r²SCAN+D3(BJ) gives triclinic C3S8 [P-1, no. 2] a harmonic average of the effective mass of holes over crystal directions of 1.403 m_0.
SCAN predicts that tetragonal HfTa2WO10 (hafnium tantalum tungsten oxide) [P4, no. 75] (at 10 GPa) (remark: doubtful) has a harmonic average of the effective mass of holes over crystal directions of 0.558 m_0.
DFT (PBEsol) predicts that tetragonal BeCu2F4 (beryllium copper fluoride) [I-42m, no. 121] (remark: doubtful: the gap is so narrow that the bands may be inverted) has a harmonic average of the effective mass of holes over crystal directions of 6.212 m_0.
SCAN gives CdZnSe2 [P3m1] a harmonic average of the effective mass of holes over crystal directions of 0.308 m_0.
DFT (PBEsol) gives monoclinic Ir2SbAsS2 [P21, no. 4] (+6.75% shear strain between [100] and [010]) (remark: doubtful) a harmonic average of the effective mass of holes over crystal directions of 0.446 m_0.
DFT (PBEsol) predicts that trigonal LuCuMgAs2 (lutetium copper magnesium arsenide) [P3m1, no. 156] (remark: doubtful: the gap is so narrow that the bands may be inverted) has a harmonic average of the effective mass of holes over crystal directions of 0.184 m_0.
r²SCAN+D3(BJ) predicts that orthorhombic GeH3Cl (germyl chloride) [Cmc21, no. 36] (-1% biaxial strain in the (001) plane) (remark: doubtful) has a harmonic average of the effective mass of holes over crystal directions of 1.430 m_0.
DFT (r2SCAN) predicts that vacancy-ordered double perovskite Rb2PtCl6 [Fm-3m] (+1% biaxial strain in the (001) plane) (remark: doubtful) has a harmonic average of the effective mass of holes over crystal directions of 2.782 m_0.
DFT (LDA) predicts that Cu3ScAl2Se6 [C2] has a harmonic average of the effective mass of holes over crystal directions of 0.552 m_0.
r²SCAN+D3(BJ) predicts that C10H14O4Pt [P-1] (-0.8% biaxial strain in the (001) plane) (remark: doubtful) has a harmonic average of the effective mass of holes over crystal directions of 2.239 m_0.
DFT (PBEsol) gives rhombohedral In2ZnGeO6 [R3, no. 146] a harmonic average of the effective mass of holes over crystal directions of 1.873 m_0.
r²SCAN-L gives cristobalite-type germanium oxide [P41212, no. 92] a harmonic average of the effective mass of holes over crystal directions of 2.691 m_0.
DFT (r2SCAN) gives orthorhombic Rb2MnBr4 (rubidium manganese bromide) [Fmmm, no. 69] (-2% uniaxial strain along [001]) a harmonic average of the effective mass of holes over crystal directions of 1.667 m_0, a maximum site-projected spin moment of 4.466 μB, an energy relative to the unstrained structure of 1.393 meV atom⁻¹ and a uniaxial stress (+ tensile, − compressive) of -0.645 GPa.
r²SCAN+D3(BJ)-ATM predicts that rhombohedral Y3ScO6 (yttrium scandium oxide) [R3, no. 146] (remark: doubtful) has a harmonic average of the effective mass of holes over crystal directions of 2.511 m_0.
In the lab, unstrained CdAs2 (I4122) shows a hole mass of 0.094 m_e (along c, cyclotron resonance). HLE17 gives tetragonal CdAs2 (cadmium diarsenide) [I4122, no. 98] (-1.6% biaxial strain in the (100) plane) (remark: doubtful) a harmonic average of the effective mass of holes over crystal directions of 0.290 m_0.
mBJ predicts that tetragonal GeSe2 (germanium(IV) selenide) [I-42d, no. 122] (at 8 GPa) has a harmonic average of the effective mass of holes over crystal directions of 0.373 m_0.